Ba3La2Ge2Se4 [P63/mmc] by r²SCAN+rVV10 → shear modulus μ 26 GPa, tensile modulus 67 GPa
(311)-oriented BiTe surface [Fm-3m, cubic] by r²SCAN+rVV10 → γ_surf 0.25 J/m²
MgNi [P4/mmm], (211) surface, no spin by r2SCAN meta-GGA → work function Φ 3.73 eV
Y3Te2Se [P-3m1, trigonal] by r2SCAN meta-GGA → root-mean-square Fermi speed ⟨v_F²⟩^(1/2) 5.91 10⁵ m/s, ω_p (E ∥ a) 4.50 eV, ω_p (E ∥ b) 4.50 eV, ħω_p,c 4.31 eV
PtS2 [P-3m1, trigonal] by HSE06+D3 → cell volume per atom 17.1 Å³ per atom [experimental value: volume 18.26 Å³/atom (diffraction)]
KGaSb3As [Pnma] by r²SCAN+rVV10 → magnetic moment 0.00 μB per atom
ZnBe3Te4 [P-43m, cubic] by TASK → calculated difference between the minimum direct gap and the fundamental gap with the TASK functional 0.00 eV
SmOBr [P4/nmm, tetragonal] by HSE06 hybrid DFT (remark: 4f levels left out) → calculated direct band gap 5.59 eV, calculated band-gap energy (incl. SOC) 5.45 eV
Pt6AsS11 [P2/m, monoclinic] by HSE06 hybrid DFT → calculated direct band gap 0.82 eV
ZnSn2Cl6 [P1, triclinic] by r2SCAN meta-GGA → magnetic moment 0.00 μB per atom
Li4LuMgP3 [R3m, rhombohedral] by r²SCAN+rVV10 → theoretical density 3.66 g/cm3, energy relative to competing phases 33 meV per atom, cohesive energy (E_coh) 3.63 eV/atom
Cs2NiO3 [Cmcm] by r²SCAN+U → calculated direct band gap 0.60 eV, calculated band-gap energy (incl. SOC) 0.52 eV
zircon-type ScAsO4, temperature: 300 by r2SCAN meta-GGA → phonon thermal conductivity κ_ph in the direction where it is highest, from the Boltzmann equation with r2SCAN at room temperature 11.73 W/m·K, Tr(κ_L)/3 of the isotopically pure material at room temperature (BTE, r2SCAN functional) 10.20 W/m·K, four-phonon contribution to the total scattering rate of heat-carrying phonons at room temperature (BTE, r2SCAN) 7.0 %, Λ_50 at room temperature (phonon BTE, r2SCAN) 25.0 nm, lattice contribution to the thermal conductivity along a at room temperature (Boltzmann transport, r2SCAN functional) 9.41 W/m·K, κ_L along b at room temperature (r2SCAN, phonon BTE) 9.41 W/m·K
AgPb2Zn2V3O12 [I41/acd, tetragonal] by r²SCAN+U → bulk modulus B 109 GPa
Ca6FeN5 [Pbcm] by r2SCAN meta-GGA → magnetic moment 0.00 μB per atom
KMgBr3 [Cmcm, orthorhombic] by HSE06 hybrid DFT → calculated electronic band gap 4.88 eV
Li2CuTaSe4 [P-42m, tetragonal] by HSE06 hybrid DFT → cell volume per atom 28.3 Å³ per atom
CsKCdSiTe4 [C2/c] by HSE06 hybrid DFT → cell volume per atom 40.0 Å³ per atom
Na3Li2SrNbNiAs4 [Pm, monoclinic] by HSE06 hybrid DFT → calculated electronic band gap 0.54 eV
Gd2CuMnO6 [P21/m, monoclinic] by r²SCAN+U → bulk modulus B 176 GPa
FeCo6Ga5 [Cmmm, orthorhombic] by r2SCAN meta-GGA → plasma frequency anisotropy ω_p,mid/ω_p,max along the principal axes 0.89, flat-surface solar absorptance 44 %, luminous transmittance in daylight (10 nm film) 22 %, negative of the ratio of the real to the imaginary part of the permittivity at 555 nm 0.04, R(555 nm) 54 %, absolute reflectance anisotropy between polarizations at 555 nm 4 points
zircon-type ScPO4 [I41/amd, tetragonal] by r²SCAN+rVV10 → magnetic moment 0.00 μB per atom
TmSbTe [P4/nmm, tetragonal] by r²SCAN+rVV10 (remark: 4f moments left out) → magnetic moment 0.00 μB per atom
(01-13)-oriented Li2In3Sn3 surface [P-3m1, trigonal] by r2SCAN meta-GGA → γ_surf 0.54 J/m²
Mg2InB2 [R-3m, rhombohedral], spin-orbit: if heavy by isotropic Eliashberg theory in r²SCAN → superconducting transition temperature from isotropic Eliashberg theory 0.4 K
CuBTe2 [I-42d] by HSE06+D3 → high-frequency dielectric constant 9.64, lowest Γ-point optical vibrational wavenumber 68 cm^-1, top of the phonon spectrum at Γ with the LO–TO correction applied 583 cm^-1
(100)-oriented A15 Mo3Ir surface by DFT (PBEsol) → γ_surf 3.17 J/m²
RbLaIn4I8 [P1, triclinic] by r²SCAN+rVV10 → heat of formation -1.02 eV/atom
Tl2Hg4AlCl9 [P1, triclinic] by HSEsol, of the electrons alone, at long wavelengths → optical birefringence 0.264, n 1.868
TiOSe [I4/m] by r²SCAN+rVV10 → cell volume per atom 16.2 Å³ per atom
Li5Ag3Mg4Ge4Te16 [P-4, tetragonal] by HSE06 hybrid DFT → calculated direct band gap 1.61 eV
Rb2WO3(TeO3) [P213, cubic] by G0W0 with the Bethe-Salpeter equation (from r²SCAN) → calculated optical band gap (G0W0-BSE) 4.03 eV, lowest direct exciton energy (G0W0+BSE) 4.13 eV, calculated exciton binding energy included in the optical gap 1.72 eV